Task: estimate the PBE result for ordered W<sub>0.5</sub>Mo<sub>0.5</sub>Ge<sub>0.5</sub>Si<sub>1.5</sub> (#38) (+3% strain applied along the [100] axis).
Answer: calculated band gap 0.00 eV

Q: What does WC give for ordered CdS<sub>0.25</sub>Se<sub>0.25</sub>Te<sub>0.5</sub> (#156) (ε<sub>biax</sub> = +1.5% in the (0001) plane) (remark: doubtful: the gap is so narrow that the bands may be crossed or inverted)?
A: The calculated band gap is 0.13 eV.

Q: What does GW (G0W0 from PBEsol) give for ordered Hf<sub>0.25</sub>Zr<sub>0.75</sub>O<sub>2</sub> (#111) (ε<sub>biax</sub> = -3% in the (110) plane)?
A: The calculated band gap is 5.58 eV.

Task: estimate the SCAN result for Ni<sub>2</sub>PI (#31) (in the Cr<sub>2</sub>PI lattice).
Answer: calculated band gap 0.00 eV

Task: estimate the PBE0 result for ordered W<sub>0.5</sub>Mo<sub>0.5</sub>S<sub>0.5</sub>Te<sub>1.5</sub> (#156) (+1.2% shear deformation between [11-20] and [0001]).
Answer: calculated band gap 1.47 eV

Q: What does GW (G0W0 from LDA) give for wurtzite BN (biaxially strained by +2% in the (11-20) plane, cell otherwise fixed)?
A: The calculated band gap is 6.99 eV.
In the lab, unstrained BN (phase not stated) shows a band gap of 6.4 eV (300 K, indirect).

Q: What does r²SCANh give for SnHf<sub>3</sub>O<sub>8</sub> (#38)?
A: The calculated band gap is 4.66 eV.

Task: estimate the HSE06@PBE result for Pb<sub>3</sub>SeTe<sub>2</sub> (#187) (in the Ca<sub>3</sub>SeTe<sub>2</sub> lattice).
Answer: calculated band gap 0.41 eV

Q: What does r²SCAN+D4 give for trigonal Te (P3121)?
A: The calculated band gap is 0.34 eV.
When it is measured, the band gap is 0.33 eV (298 K).

Q: What does PBE0@PBE give for ordered In<sub>0.5</sub>Ga<sub>0.5</sub>P (#156) (+1.8% shear deformation between [1-100] and [11-20])?
A: The calculated band gap is 2.07 eV.
Experimentally, unstrained In0.5Ga0.5P (alloy, F-43m) has a band gap of 1.98 eV.

Task: estimate the GW (G0W0 from PBE) result for Ga<sub>2</sub>InScO<sub>6</sub> (#146) (ε<sub>biax</sub> = +1.5% in the (0001) plane).
Answer: calculated band gap 4.14 eV

Q: What does PBEsol give for a sheet of BAs?
A: The calculated band gap is 0.75 eV.

Q: What does HSE06@PBE give for chalcopyrite-type ZnGeP<sub>2</sub>?
A: The calculated band gap is 1.91 eV.
When it is measured, the band gap is 2.0 eV (single crystal, absorption edge and electroreflectance).

Task: estimate the RPBE result for cubic ZrPbO<sub>3</sub>.
Answer: calculated band gap 2.54 eV

Task: estimate the LDA result for TaN (#194) (biaxially strained by -1.5% in the (11-20) plane, cell otherwise fixed).
Answer: calculated band gap 0.00 eV
In the lab, unstrained TaN (ε, hexagonal, P-62m) shows a band gap of 0 eV (a metal, no gap).

Q: What does HSE06 give for Al<sub>2</sub>YLuO<sub>6</sub> (#44)?
A: The calculated band gap is 6.23 eV.

Task: estimate the r2SCAN result for ordered RbCl<sub>0.5</sub>Br<sub>0.5</sub> (#123) (ε<sub>biax</sub> = +1.5% in the (001) plane).
Answer: calculated band gap 4.61 eV

Q: What does GW (G0W0 from PBE) give for ordered W<sub>0.5</sub>Mo<sub>0.5</sub>S<sub>2</sub> (#6) (ε<sub>biax</sub> = -0.5% in the (001) plane)?
A: The calculated band gap is 1.26 eV.
When unstrained W0.5Mo0.5S2 (alloy, P63/mmc) is measured, the band gap is 1.4 eV (photoluminescence at ambient conditions).

Task: estimate the HSE06@PBE result for WIn<sub>6</sub>O<sub>12</sub> (#148) (-1% strain applied along the [11-20] axis).
Answer: calculated band gap 3.60 eV

Task: estimate the PBE0 result for NbScO<sub>4</sub> (#115) (in the YNbO<sub>4</sub> lattice).
Answer: calculated band gap 3.99 eV
As measured, NbScO4 (P2/c) has an optical gap of 4.8 eV (from a fit with excitons, not a Tauc plot, at room temperature, by diffuse reflectance, on a powder).

Q: What does HSE06 give for GeSiO4 (I41/amd)?
A: The calculated band gap is 4.09 eV.

Task: estimate the HSE06@PBE result for Pb<sub>2</sub>SiN<sub>4</sub> (#122).
Answer: calculated band gap 0.52 eV

Task: estimate the HSE03 result for a sheet of BiInTe3.
Answer: calculated band gap 0.90 eV

Task: estimate the r²SCAN+D3(BJ) result for Sn<sub>2</sub>TiS<sub>4</sub>Se<sub>2</sub> (#156) (+6.75% shear deformation between [1-100] and [0001]).
Answer: calculated band gap 0.39 eV

Q: What does PBE give for ordered AlAs<sub>0.5</sub>Sb<sub>0.5</sub> (#115) (in the Al<sub>2</sub>PSb lattice)?
A: The calculated band gap is 0.79 eV.

Q: What does LDA give for Ru<sub>2</sub>PbCaO<sub>6</sub> (#121)?
A: The calculated band gap is 0.00 eV.

Task: estimate the GLLB-SC result for ordered Sc<sub>0.8</sub>In<sub>0.2</sub>N (#71) (+2.4% [001] uniaxial strain, lateral dimensions fixed).
Answer: calculated band gap 2.01 eV

Q: What does HSE06@PBE give for Cs<sub>2</sub>Se (#14)?
A: The calculated band gap is 2.67 eV.

Q: What does WC give for ordered PtGe<sub>0.25</sub>Si<sub>0.75</sub> (#160)?
A: The calculated band gap is 0.00 eV.

Task: estimate the GFN1-xTB (tight binding) result for AlB<sub>7</sub>N<sub>8</sub> (#8) (1 GPa) (remark: doubtful: it relaxed to a cell whose proportions differ from the given one's by over 8%).
Answer: calculated band gap 1.31 eV

Q: What does GFN1-xTB (tight binding) give for a freestanding sheet of ordered NbS<sub>0.5</sub>Se<sub>1.5</sub>?
A: The calculated band gap is 0.00 eV.

Q: What does GLLB-SC give for ordered GaP<sub>0.5</sub>As<sub>0.5</sub> (#115) (+1.5% shear deformation between [110] and [001])?
A: The calculated band gap is 1.46 eV.
When unstrained GaP0.5As0.5 (alloy, F-43m) is measured, the band gap is 2.0 eV (300 K).